Mo2CuRh [I4/mmm] / HSE06 / enthalpy of formation 0.1 eV per atom
Mg7Ga [Fm-3m] / PBEsol / bulk modulus B 39 GPa
delafossite CuGaO₂ [R3̄m, #166] / HSE06 / theoretical bandgap 2.4 eV; vs experimental value: band gap = 2.55 eV (powder, optical absorption)
rhombohedral Au₃C [R3̄m, #166] / r2SCAN+rVV10 / enthalpy of formation 0.9 eV per atom
YAg2Si2 [I4/mmm] / LDA / enthalpy of formation -0.5 eV per atom
HfSn2GeO8 [Imm2] / BEEF-vdW / enthalpy of formation -2.1 eV per atom
WVSi2 [P4mm] / PET-OMAD-S (machine-learned potential) / bulk modulus B 205 GPa
monoclinic Ba₅N₂S₂ [C2/m, #12] / SevenNet-0+D3(BJ) (machine-learned potential) / bulk modulus B 37 GPa
orthorhombic ordered In₀.₂₅Al₀.₇₅Sb [Pmm2, #25], -1.6% uniaxial strain along [100] / PBEsol (remark: without LO-TO splitting) / highest phonon wavenumber at q = 0 (without LO–TO splitting) 329 cm⁻¹
hexagonal LaAuZn [P6̄m2, #187] / r²SCAN / DOS within ~0.2 eV of EF 0.736 states/eV per atom / average electron speed at the Fermi level 4.471 10⁵ m/s
monoclinic Rb₂NaInI₄ [P2/m, #10], +1.5% biaxial strain in the (100) plane / PET-OMAD-S+D3(BJ) (machine-learned potential) / cell volume per atom 40 Å3/atom
rhombohedral LaYSeS [R3m, #160] / PBEsol / cell volume per atom 24 Å3/atom
orthorhombic NbCo₅ [Cmmm, #65] / MACE-MPA-0 (machine-learned potential) / cell volume per atom 12 Å3/atom
cubic ordered Cr₃Al₀.₅Ga₀.₅N [Fm3̄m, #225] / rVV10+SOC / DOS within ~0.2 eV of EF 1.038 states/eV per atom
tetragonal V₂B [I4/mcm, #140] / PBEsol / θD from the mean sound velocity 874.5 K
orthorhombic FeB₂ [Pmmn, #59], on the lattice of RuB2 / PBEsol / DOS within ~0.2 eV of EF 0.346 states/eV per atom
hexagonal MoVSe₄ [P6̄m2, #187], on the lattice of MoVS4 / LDA / DOS within ~0.2 eV of EF 0.545 states/eV per atom / largest atomic spin magnetic moment 0.000 Bohr magnetons
rhombohedral SbInO₃ [R3c, #161] / r²SCAN (remark: doubtful; without LO-TO splitting) / highest phonon wavenumber at q = 0 (without LO–TO splitting) 722 cm⁻¹
tetragonal SrLa₂S₂H₄ [I4/mmm, #139] / r2SCAN+D3(BJ)-ATM / reciprocal of the direction-averaged inverse hole effective mass 0.496 m_e
orthorhombic PtZn₂Al [Pmmn, #59] / SG4 / DOS within ~0.2 eV of EF 0.272 states/eV per atom
monoclinic RhCuTe₄ [P2/m, #10], +1.6% uniaxial strain along [100] / PBEsol (remark: without LO-TO splitting) / highest phonon wavenumber at q = 0 (without LO–TO splitting) 216 cm⁻¹
rhombohedral ordered Cd₀.₂₅Zn₀.₇₅Se₀.₇₅Te₀.₂₅ [R3m, #160] / PBEsol+U / me* 0.10 m_e
trigonal Pd₃AgCu₂ [P3̄m1, #164], +2.4% shear strain between [11-20] and [0001] / HISS / theoretical bandgap 0.0 eV
tetragonal ordered In₀.₅Al₀.₅S [I4/mcm, #140] / HSE06 / bulk modulus B 38 GPa